Computed values

pyrochlore PbSnO3 by r2SCAN -> atomic volume 15.0 A^3/atom; vs experiment: volume = 15.39 Å³/atom (diffraction)
AgPb2PaS5 [Cmc21] by r²SCAN+rVV10 -> atomic volume 24.8 A^3/atom
FeTe2O5Cl [P21/c] by r²SCAN+U+rVV10 -> atomic volume 16.0 A^3/atom; vs experiment: volume = 16.14 Å³/atom (291 K, diffraction)
MgTi2C [R-3m] by r2SCAN -> atomic volume 15.3 A^3/atom
LiGe2VO6 [P21/c] by r²SCAN+U -> atomic volume 11.1 A^3/atom; vs experiment: volume = 11.04 Å³/atom (diffraction)
Fe-Ni-Ir compound Fe6Ni5Ir [Cmmm] by r2SCAN -> atomic volume 11.6 A^3/atom
Zr-Rh-In compound ZrRh3In2 [P4/mmm] by r2SCAN -> atomic volume 16.9 A^3/atom
C15H10Br2ClHgN3O [P-1] by r²SCAN+rVV10 -> atomic volume 11.9 A^3/atom
DyS2 [P4/nmm] by r2SCAN -> atomic volume 19.6 A^3/atom
W-Cr compound W7Cr6 [R-3m] by r2SCAN -> atomic volume 13.9 A^3/atom
Y-Pt-Zn-Ga compound YPtZn2Ga [Imm2] by r2SCAN -> atomic volume 18.1 A^3/atom
Zr-Nb compound ZrNb [Pmmn] by r2SCAN -> atomic volume 20.6 A^3/atom
Li2SnP6O18 [P1] by r2SCAN -> atomic volume 13.2 A^3/atom
C6H4ClN3O5 [P21/c] by r²SCAN+rVV10 -> atomic volume 11.1 A^3/atom; vs experiment: volume = 12.00 Å³/atom (293 K, diffraction)
LaIrGeSi2 [I4mm] by r2SCAN -> atomic volume 18.8 A^3/atom
lithium lead protactinium bromide Li2PbPaBr8 [P-1] by r²SCAN+rVV10 -> atomic volume 31.9 A^3/atom
Er-Ni-Al compound ErNiAl [P-62m] by r2SCAN -> atomic volume 17.5 A^3/atom
platinum silicide PtSi [I4/mcm] by r2SCAN -> atomic volume 19.6 A^3/atom; vs experiment: PtSi (Pnma): volume = 14.79 Å³/atom (diffraction)
iron cobalt silicide FeCoSi [P-62m] by r2SCAN -> atomic volume 11.4 A^3/atom
Sr-La compound Sr3La [P-6m2] by r2SCAN -> atomic volume 51.1 A^3/atom
NaCuCd2F8 [Cmmm] by r2SCAN -> atomic volume 13.7 A^3/atom
Ir-Zn compound Ir2Zn3 [C2/m] by r2SCAN -> atomic volume 13.9 A^3/atom
NaLiBa2Cl6 [P21/c] by r²SCAN+rVV10 -> atomic volume 25.5 A^3/atom
Zn-Al compound Zn17Al2 [R-3m] by r2SCAN -> atomic volume 15.5 A^3/atom